First-principles data

formula, space group, theory, volume per atom [Å3/atom], measured
Mo2O8Zr, C2, r2SCAN+rVV10, 12.8, Mo2O8Zr (C2/c): volume 13.00 Å³/atom (diffraction)
RhIrPt, Pmmn, r²SCAN, 14.4, -